Computed values

Calculations on trigonal In2Ga2SSe3 (P3m1) (-3% uniaxial deformation along [11-20], cell otherwise fixed) with PBE+D3(BJ) (remark: without LO-TO splitting) yield a highest-frequency Γ mode without LO–TO splitting of 302 cm⁻¹.
With MACE-MPA-0+D3(BJ) (machine-learned potential), we obtain for rhombohedral indium scandium oxide (In3ScO6) (R3) (remark: without LO-TO splitting) a highest-frequency Γ mode without LO–TO splitting of 600 cm⁻¹.
With PBE, we obtain for orthorhombic tantalum oxide (Ta2O5) (Pmmn) (pressurized to 6 GPa) (remark: without LO-TO splitting) a highest-frequency Γ mode without LO–TO splitting of 1018 cm⁻¹.
Calculations on WP2 (P63/mmc) with PBE (remark: without LO-TO splitting) yield a highest-frequency Γ mode without LO–TO splitting of 553 cm⁻¹. When WP2 (C2/m) is measured, the highest zone-centre phonon is 508 cm⁻¹ (single crystal, Raman scattering).